Calculated properties

Q: What does PBEsol give for CdZnS2 (P3m1) (+2% biaxial strain in the (0001) plane, other dimensions held)?
A: The ΔE vs. the undeformed cell is 6.965 meV per atom and the mean in-plane stress σ<sub>∥</sub> (positive = tensile) is 2.724 GPa.

Q: What does PET-OMAD-S (machine-learned potential) give for orthorhombic Zr<sub>2</sub>SiGe (Immm, No. 71)?
A: The frequency of the lowest Γ-point optical mode (negative values denote imaginary frequencies) is 96.83 1/cm.

Q: What does PBE give for cubic zirconia (Fm-3m, No. 225)?
A: The K<sub>0</sub> is 238 GPa.
When ZrO2 (cubic, Fm-3m) is measured, the bulk modulus is 239 GPa (film, nanostructure, nanocrystalline, 5-10 nm grains, stabilizer-free, derived from indentation, nanoindentation).

Task: estimate the PET-OMat-S (machine-learned potential) result for YRu2Si2 (I4/mmm) (remark: without LO-TO splitting).
Answer: highest Γ-point phonon frequency 391 1/cm

Task: estimate the r²SCAN result for trigonal Al<sub>2</sub>InSb<sub>3</sub> (P3m1, No. 156) (at a pressure of 1.5 GPa).
Answer: unit cell dimension a 4.416 Å, unit cell dimension c 10.84 Å, crystallographic density D<sub>x</sub> 4.847 g/cm³ and ⟨d<sub>NN</sub>⟩ 2.675 Å

Q: What does HSE06@PBE give for monoclinic YNbO<sub>4</sub> (yttrium niobate) (P2<sub>1</sub>/c, No. 14) ((100) in-plane biaxial strain of -0.5%)?
A: The calculated minimum direct band gap is 4.143 eV.
Experimentally, unstrained YNbO4 (C2/c) has a band gap of 4.1 eV.

Q: What does PBE+D3(BJ) give for trigonal Mo<sub>2</sub>W<sub>2</sub>Se<sub>7</sub>Te (P3m1, No. 156) ((0001) in-plane biaxial strain of -1.5%)?
A: The m<sub>e</sub>* is 0.47 m_e.

Q: What does PBE give for a 2D sheet of NbSe<sub>2</sub> (niobium diselenide) (+3% uniaxial strain along the shortest lattice vector, other dimensions fixed)?
A: The E<sub>vac</sub> − E<sub>F</sub> is 4.92 eV.

Q: What does GFN1-xTB (tight binding) give for WMo3S6Se2 (Pm) (+1% uniaxial strain along [010], other dimensions held) (remark: doubtful: it relaxed to a cell whose proportions differ from the given one's by over 8%)?
A: The m<sub>e</sub>* is 0.88 m_e.

Q: What does PBEsol give for rhombohedral MoTa (R-3m, No. 166) ((0001) in-plane biaxial strain of +3%)?
A: The volume per atom is 16.9 A^3/atom.

Task: estimate the rev-vdW-DF2 result for hexagonal NbFeS<sub>4</sub> (P-6m2, No. 187).
Answer: N(E) within ~0.2 eV of E<sub>F</sub> 0.704 states/eV per atom, spin polarization P close to the Fermi level -14.58 % and largest atomic spin magnetic moment 1.393 Bohr magnetons

Q: What does HSE06 give for FeZrO3 (R3c)?
A: The magnetization M is 0.00 Bohr magnetons per atom.

Task: estimate the HSE06@PBE result for Mg2TlAlCl8 (Cmmm).
Answer: calculated minimum direct band gap 4.913 eV

Q: What does PBE give for In2TeS (Ima2) (remark: doubtful: the gap is so narrow that the bands may be crossed or inverted)?
A: The calculated band gap is 0.06 eV.

Q: What does PBEsol give for orthorhombic W<sub>2</sub>GeSiO<sub>8</sub> (Cmm2, No. 35)?
A: The ΔE<sub>f</sub> is -1.97 eV per atom.

Task: estimate the PBE result for monoclinic PtTi<sub>3</sub>Si<sub>4</sub> (Pm, No. 6).
Answer: ΔE<sub>f</sub> -0.59 eV per atom

Task: estimate the PET-OMAD-S (machine-learned potential) result for tetragonal GaScYN<sub>3</sub> (I4mm, No. 107).
Answer: ΔE<sub>f</sub> -1.25 eV per atom

Q: What does MEAM (force field) give for orthorhombic Co (cobalt) (Fmmm, No. 69) (remark: not the ground state; doubtful: it relaxed to a cell whose proportions differ from the given one's by over 8%)?
A: The volume per atom is 11.1 A^3/atom.
When Co (Fm-3m) is measured, the volume is 11.17 Å³/atom (diffraction).

Q: What does HSE06@PBE give for orthorhombic ZnMgBa<sub>4</sub>As<sub>4</sub> (I222, No. 23) ((001) in-plane biaxial strain of -2.25%, no out-of-plane cell relaxation) (remark: doubtful: the step to a band edge, which was taken from another method's bands, may not hold here)?
A: The calculated band gap is 1.26 eV.

Q: What does HSE06@PBE give for a sheet of As2Se3 (+2.4% biaxial strain in its plane)?
A: The ionization potential (IP) is 5.78 eV.

Q: What does r²SCAN give for β-quartz silica?
A: The energy relative to the P6522 phase is -10.14 meV per atom.

Q: What does LDA give for wurtzite-stannite Cu<sub>2</sub>MgSiSe<sub>4</sub> (-1.5% [100] uniaxial strain)?
A: The calculated band gap is 0.69 eV.

Task: estimate the PBE+SOC result for tetragonal SnHgK<sub>2</sub>Cl<sub>6</sub> (P4/mmm, No. 123) (remark: doubtful: it includes the strain energy of another functional's geometry).
Answer: ΔE<sub>f</sub> -1.39 eV per atom

Q: What does HSEsol give for rhombohedral Mn<sub>4</sub>O<sub>3</sub>S<sub>3</sub> (R32, No. 155) ((0001) in-plane biaxial strain of +3%)?
A: The largest atomic spin magnetic moment is 4.472 Bohr magnetons.

Q: What does vdW-DF-cx give for tetragonal TlNi<sub>2</sub>S<sub>2</sub> (I4/mmm, No. 139)?
A: The N(E) within ~0.2 eV of E<sub>F</sub> is 0.940 states/eV per atom.

Task: estimate the EAM (force field) result for TaCu (P-6m2).
Answer: elastic constant C<sub>11</sub> 75.78 GPa, elastic constant C<sub>12</sub> 251.7 GPa, elastic constant C<sub>13</sub> 53.78 GPa, elastic constant C<sub>33</sub> 243.8 GPa and elastic constant C<sub>44</sub> 27.80 GPa

Q: What does PBEsol give for cubic Mn<sub>4</sub>N (tetramanganese nitride) (Pm-3m, No. 221)?
A: The electronic DOS g(E<sub>F</sub>) is 1.038 states/eV per atom, the spin polarization P close to the Fermi level is 62.93 % and the largest atomic spin magnetic moment is 2.980 Bohr magnetons.
As measured, it has an ordered moment of 0.9 μB (for Mn, face-centre site).

Q: What does mBJ give for rhombohedral AgScO<sub>2</sub> (R3m, No. 160)?
A: The m<sub>e</sub>* is 0.63 m_e.

Task: estimate the GFN1-xTB (tight binding) result for Ti4C3N (Pm-3m) (+1.5% uniaxial strain along [001]).
Answer: ΔE vs. the undeformed cell 2.426 meV per atom and uniaxial stress (tension positive) 4.925 GPa

Task: estimate the LDA result for trigonal Co<sub>2</sub>Mn (P-3m1, No. 164) (at a pressure of 7.5 GPa).
Answer: relative volume change -2.200 %

Q: What does r²SCAN give for MoB4 (Immm)?
A: The N(E) within ~0.2 eV of E<sub>F</sub> is 0.074 states/eV per atom.

Task: estimate the PBE result for orthorhombic Ti<sub>2</sub>ZrHfO<sub>8</sub> (C222, No. 21) ((100) in-plane biaxial strain of -2%).
Answer: volume per atom 12.8 A^3/atom